Calculated properties

Task: estimate the GGA-PBEsol result for HfTiVN3 (space group P3m1).
Answer: average volume per atom 10 Å³/atom

Q: What does r²SCAN+D3(BJ) give for Ga4SeS3 (space group P3m1) (under biaxial strain of +1.5% in the (0001) plane)?
A: The average volume per atom is 23 Å³/atom.

Task: estimate the rigid-ion Morse (force field) result for BaCaTi2O6 (space group Fm-3m) (-0.75% biaxial strain in the (111) plane).
Answer: average volume per atom 12 Å³/atom

Q: What does LAK give for CO2 (space group P6422)?
A: The average volume per atom is 8 Å³/atom.
Experiment gives CO2 (Pa-3) a volume of 14.82 Å³/atom (150 K, diffraction).